Computed values

1. Ba4ZnO5 (I4): MACE-MPA-0 (machine-learned potential) (remark: without LO-TO splitting) top zone-centre optical mode 436 cm⁻¹
2. ordered BaMg0.75Cd0.25 (P4/mmm, #123): DFT-r2SCAN density of states N(E) averaged over approximately EF ± 0.2 eV 0.791 states/eV per atom, Hill-averaged shear modulus GH 10.42 GPa, E_VRH 26.16 GPa, C11 24.48 GPa, C12 14.11 GPa, C13 14.88 GPa
3. inverse trirutile Cr2TeO6, magnetic ordering: ferromagnetic: DFT-r2SCAN a 4.552 angstrom, c 9.057 angstrom, density ρ 5.797 g/cm^3, average nearest-neighbor distance ⟨dNN⟩ 1.939 angstrom; vs experimental value: Cr2TeO6 (P42/mnm): a = 4.545, c = 8.995 Å (4 K, neutron powder diffraction)
4. C14H16Cu2N8S4 (P-1, #2), at p = 1 GPa: MN15 theoretical band-gap energy 3.4 eV